DFT results

Compound & Symmetry & Case & experimental value & Method & Remark & Result \\
\hline
triclinic CuF6Pt & P-1 & point defect Sb(Cu) (site 1 of 2), 1 of 6 replaced & - & HSE06 & doubtful & calculated largest eigenvalue gap in the neighborhood of the Fermi level 2.955 eV \\
Ti2VGe6 & C222 & (001) surface, 20.0 Å film & - & r2SCAN & - & work function φ 4.0 eV \\
LaPt2Zn4 & P42/mnm & (100) surface, 11.3 Å film & - & r2SCAN & doubtful & electronic density of states near the Fermi level (within about 0.2 eV) 0.555 states/eV per atom \\
D019 Co3W & P63/mmc & point defect Re(W), 1 of 6 replaced & - & SOGGA11 & - & electronic density of states near the Fermi level (within about 0.4 eV) 0.923 states/eV per atom; near-E_F spin polarization -1.33 %; net spin magnetisation per cell 3.008 μ_B; highest spin moment of any atom 0.197 μ_B \\
monoclinic O2Si & C2/m & point defect As(Si) (site 1 of 3), 1 of 12 replaced & - & HSE06 & - & lattice parameter a 10.28 angstrom; lattice parameter b 15.14 angstrom; c-axis lattice parameter 8.954 angstrom; average of the 4 shortest interatomic distances from the doping site 1.792 angstrom; change in average atomic volume -1.210 % \\
TaNb3P4 & P1 & Zr substituting for Ta, 1 in 4 & - & r2SCAN & - & calculated gap between the highest occupied and lowest unoccupied levels 0.000 eV \\
Co2Ni2Pt & - & (10-11) thin film, ~9 Å thick, indexed on the ordered crystal's axes, outermost Co replaced by Fe & - & PBEsol & - & work function φ 4.8 eV \\
Pd5AuIn6 & P2/m & neutral Pd vacancy (site 2 of 3), 24-atom cell & - & PBEsol & - & electronic density of states near the Fermi level (within about 0.4 eV) 0.344 states/eV per atom \\
IrPdNi2Si2 & P4mm & neutral Pd-on-Ni antisite, 24-atom cell, from the pure elements & - & PET-OMat-S (machine-learned potential) & - & defect formation energy 0.5 eV \\
tetragonal MgNb2Rh3(1 1 0) surface & P4/mmm & 8.3 Å thick & - & HSE06 & - & work function φ 4.4 eV \\
tetragonal Cu2Ga2Y(1 0 0) surface & P4/nmm & 8.1 Å thick & - & HSE06 & doubtful & electronic density of states near the Fermi level (within about 0.2 eV) 0.354 states/eV per atom \\
orthorhombic Cd3Mg2S4Se & Imm2 & - & - & HSE06 & - & calculated lowest direct bandgap 2.612 eV \\
monoclinic InSSb3Te5 & Cm & two-dimensional crystal, 1 layer thick & - & HSE06+D3 & - & calculated lowest direct bandgap 1.162 eV \\
orthorhombic PdPtSi4 & Fdd2 & - & - & HSE06 & - & calculated VBM–CBM gap 0.0 eV \\
rutile O2Sn(1 0 1) surface & - & 5.3 Å thick & - & PBEsol & - & γ_surf 1.5 J/m2 \\
CdZnSnSe4 & I-4 & Sb substituting for Sn, 1 in 5 & - & rev-vdW-DF2 & doubtful: the moment doesn't fit the electron count, so bands are partly filled on this k-mesh & net spin magnetisation per cell 0.738 μ_B; highest spin moment of any atom 0.088 μ_B \\
tetragonal In5Ti2(1 0 0) surface & P4/mbm & 14.9 Å thick & bulk In5Ti2 (P4/mbm): band gap = 0 eV (metallic, no gap) & HSE06 & - & calculated VBM–CBM gap 0.0 eV \\
monoclinic PdSeTe & P21/m & - & - & HSE12s & - & electronic density of states near the Fermi level (within about 0.2 eV) 0.367 states/eV per atom \\
rhombohedral GeNiO3(0001) surface & R-3 & 18.2 Å thick & - & HSE06 & - & electron affinity χ 2.2 eV \\
monoclinic Ca3Ga9Pt2 & C2/m & point defect V(Ga)^{0} (5-fold site), 28-atom supercell, elemental reference states & - & PET-MAD-S 1.6 (machine-learned potential) & - & defect formation energy 1.0 eV \\
tetragonal O6Ta2V & P42/mnm & - & - & PBEsol+DMFT & not the ground state & largest long-lived d-shell local moment in the paramagnetic state 2.893 μ_B; maximum equal-time d-shell moment 2.994 μ_B \\
monoclinic C6Nb2Ta3V(0 1 0) surface & C2/m & 4.7 Å thick & - & r2SCAN+SOC & - & calculated VBM–CBM gap 0.0 eV \\
Ga5AlP4Sb2 & Pmm2 & neutral Al vacancy, 48-atom cell & - & LDA & - & calculated largest eigenvalue gap in the neighborhood of the Fermi level 0.423 eV; calculated gap between the highest occupied and lowest unoccupied levels 0.000 eV \\
ZrRuAl & P31m & Sn substituting for Al, 1 in 9 & - & PET-OMAD-S (machine-learned potential) & - & energy of substitution 0.2 eV \\